Simulation summary

NbYPb$_{2}$O$_{6}$ (space group #225)
functional: PBE+rVV10L
remark: doubtful: it includes the strain energy of another functional's geometry
enthalpy of formation: -2.33 eV atom⁻¹

Sn$_{6}$LaLu (space group #123)
functional: DFT (PBEsol)
remark: doubtful: it includes the strain energy of another functional's geometry
enthalpy of formation: -0.51 eV atom⁻¹

Sn$_{2}$PbBaO$_{6}$ (space group #25)
functional: DFT (PBE)
enthalpy of formation: -1.76 eV atom⁻¹

Co$_{4}$NbTa (space group #216), spin-polarized, FM
functional: DFT (PBE)
remark: doubtful: it includes the strain energy of another functional's geometry
enthalpy of formation: -0.17 eV atom⁻¹

AlGa$_{4}$PAs$_{4}$ (space group #119)
functional: PBE+D3(BJ)
remark: doubtful: it includes the strain energy of another functional's geometry
enthalpy of formation: -0.34 eV atom⁻¹

nickel indium sulfide thiospinel
functional: DFT (PBE)
remark: not the ground state; doubtful: it includes the strain energy of another functional's geometry
enthalpy of formation: -0.42 eV atom⁻¹

In$_{2}$PSb (space group #115)
functional: DFT-LDA
enthalpy of formation: -0.11 eV atom⁻¹

Al$_{8}$CoY$_{2}$ (space group #123)
functional: SevenNet-0 (machine-learned potential)
enthalpy of formation: -0.47 eV atom⁻¹

Ni$_{3}$Pd$_{3}$CoMn (space group #115)
functional: MACE-MPA-0 (machine-learned potential)
remark: not the ground state
enthalpy of formation: -0.02 eV atom⁻¹

rock-salt ScN (space group Fm-3m)
functional: RPBE+SOC
enthalpy of formation: -1.72 eV atom⁻¹
expt.: formation enthalpy -284.5 kJ/mol, or -1.474 eV/atom (single crystal, 298 K)

Fe$_{4}$C$_{2}$AsCl (space group #187)
functional: r2SCAN meta-GGA
enthalpy of formation: 0.23 eV atom⁻¹

TiZrN$_{2}$Cl$_{2}$ (space group #25)
functional: WC
remark: doubtful: it includes the strain energy of another functional's geometry
enthalpy of formation: -1.75 eV atom⁻¹

A15 GaMo$_{3}$
functional: SCAN
remark: doubtful: it includes the strain energy of another functional's geometry
enthalpy of formation: -0.19 eV atom⁻¹
expt.: formation enthalpy -66.4 kJ/mol (powder, high-temperature direct synthesis calorimetry)

AuSc$_{3}$N (space group #221)
functional: DFT (PBEsol)
remark: doubtful: it includes the strain energy of another functional's geometry
enthalpy of formation: -1.32 eV atom⁻¹

Cu$_{2}$TeSe (space group #187)
functional: r2SCAN meta-GGA
remark: doubtful: it includes the strain energy of another functional's geometry
enthalpy of formation: -0.01 eV atom⁻¹

ZrTiO$_{4}$ (space group #123)
functional: SevenNet-l3i5 (machine-learned potential)
enthalpy of formation: -2.98 eV atom⁻¹
expt.: ZrTiO4 (orthorhombic alpha-PbO2 type, disordered, Pbcn): formation enthalpy -2015 kJ/mol (powder, 298 K, oxide-melt solution calorimetry with tabulated oxide enthalpies)